C18H20CuN2O4 (P-1): theory against experiment

### Volume
| source | value | notes |
|---|---|---|
| r2SCAN+rVV10 | 8.63 Å³/atom | calculated |
| experiment | 9.03 Å³/atom | 100 K, diffraction |
| experiment | 9.09 Å³/atom | 150 K, diffraction |